Formula; Symmetry; System; Functional; Remark; Result; experiment
Sc2GaAlO6; P-6m2; -; GW (G0W0@PBE); -; theoretical band gap 5.38 eV; -
ZrSnS3Se; P3m1; -; rVV10; -; formation energy -1.00 eV per atom; -
Co3Li3TeO8; #12; -; r²SCAN; -; largest spin moment on one atom 2.950 μB; -
B2 AlNi; -; -; LDA; -; bulk modulus 180 GPa; bulk modulus 158 GPa
hexagonal MgCsCl3; #194; uniaxially strained by +1.5% along [0001]; LDA; -; mean electron effective mass 0.34 electron masses; -
Heusler Co2MnSi; Fm-3m; on the lattice of Co2MnGa; GGA-PBE; -; net magnetic moment 1.25 μB per atom; unstrained Co2MnSi (L2_1, Fm-3m): saturation moment per atom 1.24 μB
GeSi2; #12; uniaxially strained by +3.6% along [100]; GFN1-xTB (tight binding); -; "energy relative to the unstrained cell 10.85 meV/atom; uniaxial stress, positive in tension 4.179 GPa"; -
AlGaPAs; #25; -2.4% strain along the [010] axis, no transverse cell relaxation; WC; -; theoretical band gap 0.93 eV; -
PdNiSi2; #31; -; PET-OMat-S (machine-learned potential); -; "shear modulus (Hill average) 55.39 GPa; Young's modulus (Hill average) 147.9 GPa; Poisson's ratio (Hill average) 0.335; longitudinal speed of sound in a polycrystal 5.761 km/s; transverse speed of sound in a polycrystal 2.868 km/s; elastic Debye temperature 401.0 K"; -
ordered Mg0.6Zn0.4O; #166; under 2 GPa; GGA-PBE; -; "lattice constant a 3.018 Å; lattice constant c 36.94 Å; density 4.849 g/cm³; mean distance to the nearest neighbour 2.126 Å; shortest distance from Mg to its first shell of neighbours 2.110 Å; longest distance from Mg to its first shell of neighbours 2.128 Å"; -
ZrHf3S5Se3; #6; -; PET-OMAD-S+D3(BJ) (machine-learned potential); -; volume 21.1 Å³ per atom; -
Mo3ReS8; #187; -; GFN1-xTB (tight binding); doubtful: it relaxed to a cell whose proportions differ from the given one's by over 8%; volume 17.8 Å³ per atom; -
Zn3CS; P3m1; -; GGA-PBE; -; density of states within about 0.2 eV of the Fermi level 0.054 states/eV per atom; -
CuCo4; #8; -3% strain along the [100] axis, no transverse cell relaxation; GGA-PBEsol; -; "density of states within about 0.2 eV of the Fermi level 0.947 states/eV per atom; spin polarisation near the Fermi level -63.80 %; largest spin moment on one atom 1.522 μB; uniaxial stress, positive in tension -12.07 GPa"; -
BeHgS2; R3m; -; GW (G0W0@PBE); -; theoretical smallest direct gap 1.609 eV; -
Ca3ReH7; P63/mmc; -; WC; -; theoretical smallest direct gap 1.345 eV; -